First-principles data

At the r2SCAN+rVV10 level, tetragonal BiHf (space group P4/nmm) shows a mean atomic volume of 26 Å3/atom. According to r2SCAN, cubic Ga12AgTb4 (space group Im-3m) has a mean atomic volume of 19 Å3/atom. At the r2SCAN+rVV10 level, monoclinic HgNa4Se3 (space group Cc) shows a mean atomic volume of 28 Å3/atom. According to r2SCAN, tetragonal strontium oxyorthosilicate (space group P4/ncc) has a mean atomic volume of 14 Å3/atom. In experiments on Sr3SiO5 (P4/ncc), the volume is 14.44 Å³/atom (diffraction). At the HSE06 level, rhombohedral Ga15La16SbO48 (space group R-3) shows a mean atomic volume of 12 Å3/atom. According to r2SCAN+U, CuCrO2 (space group R-3m) has a mean atomic volume of 11 Å3/atom. As measured, it has a volume of 10.91 Å³/atom (diffraction). According to r2SCAN, NaCaBi2 (space group P4/mmm) has a mean atomic volume of 29 Å3/atom. According to r2SCAN, triclinic dilithium diselenide (space group P-1) has a mean atomic volume of 21 Å3/atom. At the r2SCAN level, tetragonal Ir2CaSi (space group I41/amd) shows a mean atomic volume of 18 Å3/atom. According to r2SCAN+rVV10, Ti3P-type Nb3Si (space group P42/n) has a mean atomic volume of 17 Å3/atom. In the lab, it shows a volume of 16.95 Å³/atom (diffraction). At the r2SCAN level, trigonal NbHf2C3 (space group P-3m1) shows a mean atomic volume of 12 Å3/atom. At the r2SCAN level, rhombohedral Bi2Rh2Li3 (space group R-3m) shows a mean atomic volume of 18 Å3/atom. At the r2SCAN+rVV10 level, trigonal K3I2Br (space group P-3m1) shows a mean atomic volume of 40 Å3/atom. At the r2SCAN level, Hf3Ge (space group Pm-3m) shows a mean atomic volume of 20 Å3/atom. According to r2SCAN, tetragonal CoLaGe (space group P4/nmm) (no spin) has a mean atomic volume of 21 Å3/atom. Experimentally, CoLaGe (P4/nmm) has a volume of 20.60 Å³/atom (diffraction). According to r2SCAN+rVV10, tetragonal Mg3Sc4 (space group I4/mmm) has a mean atomic volume of 23 Å3/atom. At the HSE06 level, Ga2O3 (space group Ia-3) shows a mean atomic volume of 10 Å3/atom. In the lab, Ga2O3 (C2/m) shows a volume of 10.44 Å³/atom (273 K, diffraction). At the r2SCAN+rVV10 level, rhombohedral sodium hexachlorohafnate (space group R-3) shows a mean atomic volume of 25 Å3/atom. According to r2SCAN+rVV10, tetragonal Sc3Si2 (space group P4/mbm) has a mean atomic volume of 19 Å3/atom. At the r2SCAN level, Ti6Zn7 (space group R-3m) shows a mean atomic volume of 15 Å3/atom. According to r2SCAN, tetragonal Nb2Ge (space group I4/mcm) has a mean atomic volume of 17 Å3/atom. At the r2SCAN+rVV10 level, Tl4Nb4O13 (space group R3m) shows a mean atomic volume of 14 Å3/atom. At the r2SCAN+rVV10 level, monoclinic BaZnSe2O6 (space group P21/c) shows a mean atomic volume of 16 Å3/atom. At the r2SCAN level, anti-ThCr2Si2-type BiEr2O2 (space group I4/mmm) shows a mean atomic volume of 19 Å3/atom. According to r2SCAN, orthorhombic Co3Ba4O10 (space group Cmce) has a mean atomic volume of 14 Å3/atom. According to r2SCAN+D4, rhombohedral Bi2GeSe4 (space group R3m) has a mean atomic volume of 28 Å3/atom. According to r2SCAN, orthorhombic Fe4LuGe2 (space group Pnnm) has a mean atomic volume of 15 Å3/atom. At the r2SCAN+rVV10 level, orthorhombic GeSb3S6 (space group Cmc21) shows a mean atomic volume of 24 Å3/atom. According to r2SCAN+rVV10, monoclinic Ga16Ge32Sb16Cl (space group P2) (no spin) has a mean atomic volume of 26 Å3/atom. According to r2SCAN, trigonal Ta2FeBa3O9 (space group P-3m1) has a mean atomic volume of 14 Å3/atom. At the r2SCAN+U level, BaV10O17 (space group C2/c) shows a mean atomic volume of 11 Å3/atom. At the r2SCAN+rVV10 level, chalcopyrite lithium aluminum ditelluride shows a mean atomic volume of 30 Å3/atom.